formula; space group; system; functional; cell volume per atom [Å³ per atom]; measured
CaMn2O5; Pmmn; +1% uniaxial strain along [001]; r2SCAN; 10.4; -
MnCoNi6; Pmm2; +0.75% uniaxial strain along [001]; PBEsol; 10.6; -
Cu3AsS2Se2; #42; (100)-plane biaxial strain: +2.4%; r2SCAN; 20.3; -
Pb2TiBiSe6; #148; -; SevenNet-l3i5 (machine-learned potential); 28.6; -
Sc5YN6; #123; -; PBEsol; 11.8; -
rhombohedral Bi; -; -; MACE-MPA-0 (machine-learned potential); 37.0; volume = 34.99 Å³/atom (4 K, diffraction)
rhombohedral graphite (C); -; under 4 GPa; vdW-DF3-opt1; 8.1; C (R-3m) at ambient pressure: volume = 8.74 Å³/atom (diffraction)
Mg3Zn3S4Se2; #156; +2% axial strain in the [1-100] direction; r2SCAN; 22.3; -